Measurements on unstrained CuGaO2 (R-3m) find a band gap of 2.55 eV (powder, optical absorption). We ran r2SCAN50 on delafossite copper(I) gallium oxide (+1% biaxial strain parallel to (10-10)) and found that its calculated bandgap energy is 5.7 eV.

We ran CAM-B3LYP on As3Ga2In2P (P3m1) and found that its calculated bandgap energy is 2.7 eV.